According to r²SCAN, In3VO7 (space group #160) has a volume per atom of 14.8 Å^3/atom. According to PBEsol+DMFT, MnRu2Li (space group #225) (remark: not the ground state) has a maximum PM-phase persistent d-shell moment of 1.375 Bohr magnetons, a max. d-shell μ_inst of 2.403 Bohr magnetons and a QP mass enhancement of 2.143. At the PBEsol level, Pd5AgSe (space group #123) shows a formation energy from the elements of -0.13 eV atom⁻¹. According to HSE06+D3, CIN (space group #160) (at 2 GPa) has a calculated energy band gap of 5.43 eV. According to r²SCAN, CoCu4Al5 (space group #12) has a lattice parameter a of 11.91 Å, a length of lattice vector b of 3.997 Å, a c of 6.691 Å, a mass per unit volume of 5.566 g/cm^3, an avg. NN distance r_NN of 2.429 Å and a lattice parameter β (conventional cell) of 122.9 deg. At the r2SCAN0 level, C9H6FeO8 (space group #2) (at 1.5 GPa) shows a calculated energy band gap of 4.70 eV. According to PET-MAD-S 1.6 (machine-learned potential), Ti2SnN (space group #194) has a formation energy from the elements of -1.21 eV atom⁻¹. According to rVV10, C8H2I4O4 (space group #12) has a m_e* of 0.91 m₀. According to HSE06, V4C2AsSe (space group P-6m2) has a formation energy from the elements of -0.66 eV atom⁻¹. According to PBEsol, CdNi5 (space group #65) has a Hill shear modulus of 75.54 GPa, a Young's modulus (Voigt–Reuss–Hill average) of 200.0 GPa, an isotropic Poisson ratio (VRH) of 0.324, a longitudinal wave velocity of the polycrystalline aggregate of 5.484 km s⁻¹, a transverse sound velocity v_t of the polycrystalline aggregate of 2.801 km s⁻¹ and a Debye temperature derived from elastic moduli of 411.9 K. At the r2SCAN0 level, Y6WS12 (space group #148) shows a calculated energy band gap of 2.10 eV. According to SevenNet-l3i5 (machine-learned potential), Fe5Co2Pt2Ni (space group #99) (+1.2% biaxial strain in the (100) plane) has a volume per atom of 12.4 Å^3/atom. At the r²SCAN level, Ga4BPAs4 (space group Imm2) (+2% biaxial strain in the (100) plane) shows a calculated energy band gap of 0.49 eV. According to HSE06+D3(BJ), PdSnBi (space group #166) has an electronic density of states near the Fermi level (within about 0.2 eV) of 0.380 states/eV per atom. According to PET-OMAD-S+D3(BJ) (machine-learned potential), C6H8N8O8 (space group #12) (at 6 GPa) has a volume per atom of 7.8 Å^3/atom. Experiment gives C6H8N8O8 (C2/m) at ambient pressure a volume of 9.69 Å³/atom (294 K, diffraction). According to PET-OMAD-S (machine-learned potential), Ba4SbI5 (space group Immm) has a formation energy from the elements of -1.74 eV atom⁻¹. According to rVV10, WReS2Te2 (space group #8) (at 2 GPa) has an electronic density of states near the Fermi level (within about 0.4 eV) of 0.239 states/eV per atom. According to MACE-MPA-0 (machine-learned potential), ordered Ba0.5Sr0.5HgP (space group #164) (remark: without LO-TO splitting) has a highest-frequency Γ mode without LO–TO splitting of 173 cm^-1. At the r2SCAN-L level, ordered Mg0.5Zn0.5CuO2 (space group #5) shows an electronic density of states near the Fermi level (within about 0.4 eV) of 0.246 states/eV per atom, a near-E_F spin polarization of -2.20 % and a largest single-site spin moment (m_max) of 0.610 Bohr magnetons. According to r²SCAN, Mg3NbIr4 (space group #123) has a volume per atom of 15.0 Å^3/atom. At the LDA+SOC level, neptunium (space group #229) shows a volume per atom of 16.9 Å^3/atom. Experiment gives Np (Pnma) a volume of 19.22 Å³/atom (diffraction). According to PET-OMAD-S (machine-learned potential), HfVMoGa4 (space group #119) has a bulk elastic modulus of 144 GPa. According to TPSSh, Ba5Sb2OSe (space group #123) (on the lattice of Ba5Bi2OSe) has a calculated E_g^dir of 1.136 eV and a median energy of optical excitations of 4.116 eV. According to r2SCAN+D3(BJ), VSb3Te8 (space group #166) has a calculated energy band gap of 0.00 eV.